DFT results

| formula | symmetry | case | theory | remark | result | measured |
|---|---|---|---|---|---|---|
| rock-salt InN | Fm-3m | (001) surface, 7.0 Å film | revPBE+D3(BJ) | - | surface formation energy 1.3 J m⁻² | - |
| TaRhS₄ | - | free-standing 2D crystal | RPBE | doubtful: it includes the strain energy of another functional's geometry | heat of formation -0.7 eV per atom | - |
| orthorhombic CaBi₂ | Cmcm | - | revPBE+D3(BJ) | - | mean atomic volume 29 Å3/atom | volume 30.82 Å³/atom (diffraction) |
| InGa₅Te₅Se | - | free-standing 2D crystal | PBEsol | doubtful | ionization potential 5.3 eV | - |
| WMoSe4 | Cm | - | PBE+D3(BJ) | - | average spacing between neighboring layers 6.343 Å | - |
| tetragonal BaAl₂Te₄ | I422 | (100) slab, thickness t = 12.7 Å | HSE06 | - | ionization potential 5.9 eV | - |
| trigonal Hg₃Mg₃SeS₅ | P31m | - | PBEsol | - | heat of formation -0.8 eV per atom | - |
| monoclinic RuCo₄ | C2/m | (001) slab, thickness t = 15.8 Å | vdW-DF-C09 | doubtful: it includes the strain energy of another functional's geometry | surface formation energy 3.5 J m⁻² | - |